Calculated properties

We ran HSE on Ba2MnAs2O8 (P-1) and found that its lattice constant a is 5.389 Å, its lattice constant b is 5.934 Å and its lattice constant c is 7.165 Å.
When AlTa3Nb2 (R-3m) is calculated with r²SCAN, the volume is 18 Å³ per atom.
When a (110)-oriented Heusler InPd2Sc surface (Fm-3m) (6.9 Å thick film) is calculated with HSE (remark: doubtful: it includes the strain energy of another functional's geometry), the surface energy is 1.2 J/m².
We ran TASK on NaTl2CrCl6 (P-3m1) and found that its magnetic moment is 0.3 μB per atom.
We ran GGA-PBEsol on TiCoNiZn (F-43m) (remark: without LO-TO splitting) and found that its highest zone-center phonon is 268 cm⁻¹.
We ran PET-OMAD-S (machine-learned potential) on Sc9ZrIn2 (P4/mmm) and found that its formation energy is -0.2 eV per atom.
We ran r2SCAN+D4 on Na2FrP (Pmmn) and found that its calculated smallest direct gap is 0.537 eV.
We ran optB86b-vdW on a thin (110)-oriented layer of AlGaCo2 (thickness: approx. 8 Å) and found that its density of states within about 0.2 eV of the Fermi level is 0.770 states/eV per atom.
When a neutral Ge vacancy in Ba2Rh5Ge4 (Fmmm) (33-atom cell) is calculated with r²SCAN, the mean outward shift of the defect site's first shell of neighbours is 0.099 Å and the largest shift of a host atom is 0.159 Å.
We ran GGA-PBEsol on the (001) surface plane of NaHF2 (sodium bifluoride) (Pnnm) (8.6 Å thick film) and found that its electron affinity is 1.4 eV.
When a (100)-oriented AuBa2 surface (I4/mcm) (7.8 Å thick film) is calculated with GGA-PBEsol, the surface energy is 0.3 J/m².
When titanium on the tin site in L12 SnPd3 (Pm-3m) (1 out of 8) is calculated with r2SCAN-L, the substitution energy is -0.5 eV.
When GaIn3As4 (P-4m2) is calculated with PBE0, the calculated widest gap near the Fermi level is 1.032 eV and the calculated gap between filled and empty levels is 1.032 eV. Measurements on In0.75Ga0.25As (alloy, F-43m) find a band gap of 0.57 eV (12 K, band-to-band photoluminescence peak).
When a (110)-oriented SnRu5Ti4 surface (P4/mmm) (4.3 Å thick film) is calculated with r²SCAN, the density of states within about 0.2 eV of the Fermi level is 0.936 states/eV per atom.
We ran HSE on a (100)-oriented IrNb surface (Pmma) (20.5 Å thick film) (remark: doubtful: it includes the strain energy of another functional's geometry) and found that its surface energy is 2.2 J/m².
We ran r²SCAN on a neutral missing strontium atom (site 1 of 3) in Zr4Sr3BaO12 (Pm) (40-atom supercell) and found that its net spin moment of the cell is 2 μB and its largest spin moment on one atom is 0.201 μB.